C2HgN2 [I-42d] / rev-vdW-DF2 (remark: doubtful: it relaxed to a cell whose proportions differ from the given one's by over 8%) / electron band mass: 1.04 m0
Al8NiCoRh6 [I4/mmm], +1.5% isotropic strain within the (001) plane / HSE06 / average volume per atom: 13 A^3/atom
MnPd3Co3Pt [P4mm] / TM / total magnetic moment per atom: 1.3 μ_B/atom
Ga2In2BSb5 [R3m] / PBEsol / formation energy: 0.2 eV/atom
CuRuO3 [R-3] / optPBE-vdW / calculated band-gap energy: 0.0 eV
SnZn2SiO6 [R3] / PBEsol / m_h* (harmonic average over directions): 2.465 m0
PtBr3 [P321] / mBEEF / DOS near E_F (about ±0.4 eV): 0.442 states/eV per atom
NiCaF6 [R-3], (11-20) plane strained biaxially by +3.6%, remaining dimensions unchanged / MACE-MPA-0 (machine-learned potential) / E(ε) − E(0): 5.453 meV atom⁻¹ / mean in-plane normal stress in the tension-positive convention: 1.621 GPa
ZrTe2 [P63mc], +3.6% uniaxial strain along [11-20] / OFR2 / DOS near E_F (about ±0.2 eV): 0.258 states/eV per atom
PbSe2 [Fm-3m] / r2SCAN / crystal density: 6.849 g/cc / average nearest-neighbor distance ⟨d_NN⟩: 3.064 Å / lattice constant a: 7.075 Å / average Se-site bond length (4 nearest neighbors): 3.064 Å
Ba2RuHgO6 [Fm-3m] / PBEsol / frequency of the lowest Γ-point optical mode (negative values denote imaginary frequencies): -135.3 cm-1
AlInPAs [Cm] / GW (G0W0 from r2SCAN) / calculated minimum direct energy gap: 1.983 eV
CuNi2IO6 [R3] / HSE06 / total magnetic moment per atom: 0.4 μ_B/atom
La2Mg3O6 [R3m] / r2SCAN+rVV10 / average volume per atom: 15 A^3/atom
In5P3Sb2 [Imm2], (001) plane strained biaxially by +4.5%, remaining dimensions unchanged / GAM / E(ε) − E(0): 32.95 meV atom⁻¹ / mean in-plane normal stress in the tension-positive convention: 3.464 GPa
ScY6BN8 [P2/m] / HSE06 / calculated minimum direct energy gap: 1.293 eV
Ag2GeSiTe4 [Fmm2] / MACE-MPA-0 (machine-learned potential) / average volume per atom: 32 A^3/atom
wurtzite GaAs [P63mc], +5.4% shear strain between [0001] and [1-100] / LDA / calculated band-gap energy: 0.4 eV; vs experimental value: unstrained GaAs (sphalerite, F-43m): band gap 1.43 eV (at Γ)
CuY [Cmcm] / PET-OMat-S (machine-learned potential) / bulk modulus K: 64 GPa; vs experimental value: CuY (Pm-3m): bulk modulus 70.1 GPa (single crystal, from measured single-crystal elastic constants)
PtLaGeSi [Cmcm] / optB88-vdW / formation energy: -1.0 eV/atom
Ir5W [Amm2], -1.2% isotropic strain within the (100) plane / r2SCAN / calculated band-gap energy: 0.0 eV
Al2LaSi2 [P-3m1] / PBEsol / C33: 133.7 GPa / C44: 48.87 GPa / ν_VRH: 0.281 / longitudinal acoustic velocity (polycrystalline average): 5.834 km s⁻¹ / S-wave velocity of the polycrystalline material: 3.220 km s⁻¹ / Debye temperature from elastic constants: 385.2 K
2H-YCuO2 [P63/mmc], -4.5% biaxial strain in the (0001) plane, other dimensions held / PBEsol / onset of the high-absorption region (α ≥ 10/μm): 2.867 eV / reflectance at 589 nm: 19.49 % / RI at 589 nm: 2.581 / extinction coefficient κ (λ = 589 nm): 0.000 / RI at 193 nm: 2.107 / extinction coefficient κ (λ = 193 nm): 0.927
ReNaO4 [I4_1/amd] / mBJ / calculated band-gap energy: 4.9 eV
Sn2ZrSSe5 [P3m1] / rev-vdW-DF2 / calculated band-gap energy: 0.4 eV
Pd5Ti3 [P4/mmm] / HSE12s+SOC / DOS near E_F (about ±0.2 eV): 0.493 states/eV per atom
Cu2SiSe3 [Cmc2_1] / revPBE0 / calculated minimum direct energy gap: 2.474 eV / median optical transition energy: 6.120 eV
Pb2Ag2Sr [P4/nmm] / r2SCAN / crystal density: 8.628 g/cc / average nearest-neighbor distance ⟨d_NN⟩: 2.988 Å / lattice constant a: 4.814 Å / lattice parameter c: 11.92 Å / mean distance between the Pb site and its first-shell neighbors: 2.877 Å
WV4C4O [R-3m] / r2SCAN / average volume per atom: 9 A^3/atom
Re2Mo2S7Se [P3m1], at 1 gigapascals / HSE12s+SOC / DOS near E_F (about ±0.4 eV): 0.307 states/eV per atom
VKCl6 [F-43m], uniaxial [111] strain of -1% / mTASK (remark: doubtful: the differences between the cells may be largely numerical noise or rounding) / calculated minimum direct energy gap: 1.633 eV
rutile MgF2 / PBEsol / static dielectric constant ε_0: 5; vs experimental value: static permittivity 5 (bulk value)